Calculated properties

AlB2-type ScB2 (P6/mmm), -1.5% uniaxial strain along [0001] by DFT-PBEsol => volume 9.7 Å³ per atom [lab value: unstrained ScB2 (P6/mmm): volume = 10.08 Å³/atom (diffraction)]
AlBN₂ (Pm), ε_[100] = -1%, uniaxial by r²SCAN+rVV10 => volume 9.3 Å³ per atom
ordered Ga₀.₇₅Al₀.₂₅As₀.₅Sb₀.₅ (Pmm2) by optB88-vdW => volume 26.7 Å³ per atom
BeZn₄Se₅ (I-4) by DFT-PBEsol => volume 21.1 Å³ per atom